{"compound": "CuCo2O4", "space_group": "I41/amd", "method": "r2SCAN+U", "IIR of the most intense line [km/mol per formula unit]": 1057, "total IR intensity per unit volume [km/mol per Å³]": 47.71, "ratio of strongest-line to total infrared intensity (I_max/I_tot) [%]": 34, "highest Γ-point phonon frequency without LO–TO splitting [cm^-1]": 707, "lab value": "CuCo2O4 (alloy, Fd-3m): highest zone-centre phonon = 681 cm⁻¹ (Raman at room temperature)"}